Simulation summary

1. Zn5S2Se2Te in Imm2: r²SCAN atomic volume 22.5 Å³/atom
2. CrMoCo8 in P4/m: BEEF-vdW (remark: doubtful) atomic volume 11.4 Å³/atom
3. stannite Cu2CdSnS4 in I-42m, +2.4% uniaxial strain along [100]: PET-MAD-S 1.6 (machine-learned potential) atomic volume 21.3 Å³/atom
4. TiNi2Ge (titanium nickel germanide) in P63/mmc: MACE-MPA-0 (machine-learned potential) atomic volume 13.2 Å³/atom
5. Ir3In2Al intermetallic in P4/mmm, +2.4% (001) biaxial strain: r²SCAN+SOC atomic volume 15.9 Å³/atom
6. Ba2CdWO6 (barium cadmium tungsten oxide) in I4/m: PBEsol atomic volume 14.4 Å³/atom
7. Ru5Ni intermetallic in P-6m2: HSEsol atomic volume 12.6 Å³/atom
8. Sn4Cd2SeTe5 in P3m1: PET-OMat-S (machine-learned potential) atomic volume 30.6 Å³/atom
9. damiaoite (PtIn2), +2.4% (111) biaxial strain: r²SCAN-L atomic volume 22.8 Å³/atom; vs experiment: unstrained PtIn2 (Fm-3m): volume 21.37 Å³/atom (diffraction)
10. In4Al2As3Sb3 in P3m1: r²SCAN atomic volume 29.8 Å³/atom
11. MnP-type nickel monosilicide, +2% (100) biaxial strain: r²SCAN atomic volume 12.2 Å³/atom; vs experiment: unstrained NiSi (Pnma): volume 12.15 Å³/atom (diffraction)
12. Y2FeZnC in P4/mmm, +1.2% uniaxial strain along [110]: PET-OMat-S (machine-learned potential) atomic volume 18.1 Å³/atom
13. HfTiO4 in I41/amd: r²SCAN atomic volume 12.1 Å³/atom
14. MoSi2-type Ti2Pd: optB86b-vdW atomic volume 15.8 Å³/atom; vs experiment: volume 16.00 Å³/atom (diffraction)
15. Sn2Ge5Si in P3m1, -1.5% uniaxial strain parallel to [0001]: GFN1-xTB (tight binding) atomic volume 25.8 Å³/atom
16. Ta6SeS in Pm-3: r²SCAN+SOC atomic volume 16.8 Å³/atom
17. MgNi intermetallic in R-3m: optB86b-vdW atomic volume 14.4 Å³/atom
18. PdAgZn2 intermetallic in Fm-3m: HSE06 atomic volume 15.0 Å³/atom
19. Y2Ni2Ga in Immm: optB86b-vdW atomic volume 18.2 Å³/atom
20. MgCdTe2 in R3m: PBEsol atomic volume 33.8 Å³/atom
21. BaH2CdO2Cl2 in P3m1: mBEEF atomic volume 18.6 Å³/atom
22. InAl2P2Sb in Cm: r²SCAN atomic volume 24.8 Å³/atom
23. MgZn4SeTe4 in R3m, P = 4 GPa: HSE06 atomic volume 26.7 Å³/atom
24. SrPb5S6 (strontium lead sulfide) in C2/m, P = 1.5 GPa: r²SCAN atomic volume 26.2 Å³/atom
25. BaSrAuP (barium strontium gold phosphide) in F-43m: HSE06 atomic volume 28.7 Å³/atom
26. rock-salt cadmium(II) sulfide in Fm-3m: r²SCAN+D4 atomic volume 20.0 Å³/atom; vs experiment: CdS (F-43m): volume 24.81 Å³/atom (diffraction)
27. CsKRb2Mg4Bi4 in I4mm: LDA atomic volume 33.6 Å³/atom
28. RbO2Cl in Cmcm, -0.5% biaxial strain in the (001) plane: LDA atomic volume 18.1 Å³/atom
29. MnPd5 intermetallic in P-62m: PET-OMat-S (machine-learned potential) (remark: not the ground state) atomic volume 15.2 Å³/atom
30. LaSc3S4 in Pm-3m: HSE12 atomic volume 19.8 Å³/atom
31. Y3PdAl3Ge2 (yttrium palladium aluminum germanide) in P-62m: LDA atomic volume 18.9 Å³/atom
32. CaGe4O9 in C2, -0.5% (010) biaxial strain: rigid-ion Morse (force field) atomic volume 12.7 Å³/atom